mTASK predicts that skippenite (Bi2Se2Te) (R-3m, #166) (+3% (11-20) biaxial strain) has a calculated minimum direct band gap of 1.762 eV. As measured, unstrained Bi2Se2Te (alloy, R-3m) has a band gap of 0.25 eV (ARPES at 10-80 K).
SCC-DFTB (tight binding) gives hexagonal diamond Si (P63/mmc) (-3.6% biaxial strain in the (11-20) plane, other dimensions held) a calculated minimum direct band gap of 1.828 eV. Measurements on unstrained Si (diamond, Fd-3m) find a smallest direct gap of 3.35 eV (0 K, at zone centre).
M05 predicts that tellurium (C2/c, #15) has a calculated minimum direct band gap of 2.128 eV. Experimentally, Te (P3121) has a band gap of 0.34 eV (crystalline Te).
PBE0 gives Sr2SnO4 (P21/c) (-0.8% uniaxial strain along [010]) a calculated minimum direct band gap of 4.828 eV. Experimentally, unstrained Sr2SnO4 (Cmce) has an optical gap of 4.6 eV (roughly, at an unstated temperature, by optical absorption).